crystal & symmetry & system & method & atomic volume [Å3/atom] & lab value \\
\hline
NbGeAs & I4mm, No. 107 & - & PET-OMat-S (machine-learned potential) & 16.8 & - \\
TiNbMoCu & F-43m, No. 216 & -0.5% biaxial strain in the (001) plane & r2SCAN meta-GGA & 15.5 & - \\
CdInAlSe4 & I-4, No. 82 & - & PET-OMat-S (machine-learned potential) & 28.9 & - \\
VGa & P21/m & - & r2SCAN meta-GGA & 13.8 & - \\
Ru2Si & Fm-3m, No. 225 & at 8 GPa & MS1 & 14.0 & - \\
BaIr2BAs & I4mm, No. 107 & - & r2SCAN meta-GGA & 19.4 & - \\
ThCr2Si2-type BaRh2As2 & I4/mmm & - & TM & 20.8 & - \\
In3Al2P2Sb3 & R3m, No. 160 & - & GGA-PBEsol & 28.6 & - \\
PbZnSSe & P63mc, No. 186 & at 3 GPa & DFT-LDA & 22.8 & - \\
FrCs5H2F4 & C2/m, No. 12 & - & GGA-PBEsol & 27.9 & - \\
YSc2InN4 & Cmmm, No. 65 & +0.5% biaxial strain in the (001) plane & revTPSS & 12.8 & - \\
CdHg3ZnSe5 & R3m, No. 160 & - & r2SCAN meta-GGA & 28.0 & - \\
ScHgGaAl & Pmmm, No. 47 & - & r2SCAN meta-GGA & 18.4 & - \\
CaRuIrAs2 & I-4m2 & - & GGA-PBEsol & 18.0 & - \\
Ga5N2As3 & R3m, No. 160 & at 3 GPa & MACE-MPA-0 (machine-learned potential) & 18.0 & - \\
MoSiGe & P3212 & - & r2SCAN meta-GGA & 14.1 & - \\
Sn3PbTe4 & Pm-3m, No. 221 & - & WC & 32.3 & - \\
TiPdGe & P-62m, No. 189 & -0.5% uniaxial strain along [11-20] & HSE06 hybrid DFT & 15.4 & unstrained TiPdGe (P-62m): volume 15.52 Å³/atom (293 K, diffraction) \\
TaRuAl & Imma & - & HSE06 hybrid DFT & 15.1 & - \\
MgCuAl & P-62m & - & MS1 & 16.2 & - \\
GaAlAsSb & P3m1 & - & DFT-LDA & 25.0 & - \\
Ni2AgAl3 & P4/mmm, No. 123 & - & DFT-LDA & 12.7 & - \\
c-BAs & - & -0.8% uniaxial strain along [110] & GFN1-xTB (tight binding) & 13.0 & unstrained BAs (F-43m): volume 13.63 Å³/atom (diffraction) \\
ordered Ta0.5Nb0.5F4 & Cmmm, No. 65 & - & HSE06+D3(BJ) & 13.6 & - \\